{"compound": "CoAg3Cu2", "space_group": "No. 12", "system": "(1 1 0) face, slab thickness = 10.3 Å", "method": "EAM (force field)", "surface energy [J/m2]": 1.40}
{"compound": "Tl2HgSe2", "space_group": "No. 55", "system": "(0 1 0) face, slab thickness = 11.4 Å", "method": "HSE06", "computed lowest direct bandgap [eV]": 1.975}
{"compound": "LiCaInF6", "space_group": "No. 143", "method": "HSE06", "computed band gap [eV]": 6.80}
{"compound": "ordered WS1.5Te0.5", "system": "2D sheet", "method": "mBEEF", "remark": "doubtful", "ionization potential (IP) [eV]": 6.19}
{"compound": "Sc2GeTe", "space_group": "No. 160", "system": "(11-20) face, slab thickness = 7.9 Å", "method": "HSE06", "remark": "doubtful: it includes the strain energy of another functional's geometry", "surface energy [J/m2]": 1.13}
{"compound": "ordered Cd0.75Zn0.25S0.25Se0.75", "space_group": "No. 156", "system": "Bi dopant on a Se site (Bi_Se) (site 2 of 3), site fraction 1/12", "method": "AM05", "remark": "doubtful: the moment doesn't fit the electron count, so bands are partly filled on this k-mesh", "M_tot per cell [Bohr magnetons]": 0.667, "largest single-site spin moment (m_max) [Bohr magnetons]": 0.192}
{"compound": "Ni3Cu3Sn2", "space_group": "No. 47", "method": "HSE06", "electronic density of states near the Fermi level (within about 0.4 eV) [states/eV per atom]": 0.350}
{"compound": "LaIr2Al2", "system": "(100)-oriented slab, approximately 8 Å thick, indexed in the ordered unit cell, with Ga on the outermost Al sites", "method": "HSE06", "electron work function [eV]": 3.94}
{"compound": "MgMn2O8", "system": "W substituting for Mn in a sheet, 1 in 6", "method": "HSE06", "remark": "doubtful", "electron affinity (EA) [eV]": 8.01}
{"compound": "rhombohedral LaGaO3", "system": "Ru dopant on a Ga site (Ru_Ga), site fraction 1/8", "method": "HSE06", "remark": "doubtful", "computed largest gap near EF [eV]": 2.215, "expt.": "undoped LaGaO3 (Pnma): band gap = 4.4 eV"}
{"compound": "Co3Ni", "space_group": "No. 139", "method": "HSE06", "computed band gap [eV]": 0.00}
{"compound": "ZrTeS4", "space_group": "P2/m", "system": "sheet, 4 layers", "method": "EV93", "computed band gap [eV]": 1.25}
{"compound": "LaRhPdGa2", "space_group": "No. 129", "method": "PET-OMat-S (machine-learned potential)", "bulk modulus K [GPa]": 99}
{"compound": "In2BSb3", "space_group": "I-4m2", "system": "(100) surface, 4.2 Å film", "method": "PBEsol", "ionization potential (IP) [eV]": 4.19}
{"compound": "La4GeP2", "space_group": "No. 63", "system": "(0 1 0) face, slab thickness = 13.7 Å", "method": "vdW-DF3-opt2", "remark": "doubtful: it includes the strain energy of another functional's geometry", "surface energy [J/m2]": 1.27}
{"compound": "Sc4TiO4Se4", "space_group": "No. 12", "system": "(1 0 0) face, slab thickness = 13.1 Å", "method": "HSE12s", "remark": "doubtful", "electron affinity (EA) [eV]": 3.81}
{"compound": "Ca6PdBi2", "space_group": "No. 189", "system": "(10-10) face, slab thickness = 21.7 Å", "method": "r2SCAN", "surface energy [J/m2]": 0.53}
{"compound": "Y2SbTe", "space_group": "No. 166", "system": "neutral vacancy on the Sb sublattice (V_Sb), 28-atom supercell, elemental reference states", "method": "PBEsol", "E_form [eV]": 3.40}
{"compound": "ordered Ta2W0.5Mo2.5", "space_group": "No. 123", "system": "(1 1 0) face, slab thickness = 4.5 Å", "method": "r²SCAN+SOC", "electron work function [eV]": 4.58}
{"compound": "Li3SmBi2", "space_group": "No. 164", "method": "HSE06", "computed band gap [eV]": 0.00}
{"compound": "Sr2Pd4GeAs3", "space_group": "No. 115", "system": "neutral vacancy on the Pd sublattice (V_Pd) (site 1 of 3), 30 atoms/cell", "method": "r2SCAN", "mean radial displacement of the defect's first coordination shell (positive outward) [Å]": 0.034, "maximum host-atom displacement [Å]": 0.106}
{"compound": "FrPbCO3F", "space_group": "No. 187", "system": "neutral vacancy on the Fr sublattice (V_Fr), 28 atoms/cell", "method": "DD-RSH-CAM", "remark": "doubtful: the k-mesh, or the interpolation on it, may be too coarse", "computed largest gap near EF [eV]": 5.409}
{"compound": "Y9In3N2", "space_group": "No. 164", "method": "r²SCAN+rVV10", "electronic density of states near the Fermi level (within about 0.4 eV) [states/eV per atom]": 0.691}
{"compound": "FeCo7Pd4", "space_group": "No. 156", "method": "PET-OMat-S (machine-learned potential)", "formation energy [eV per atom]": 0.07}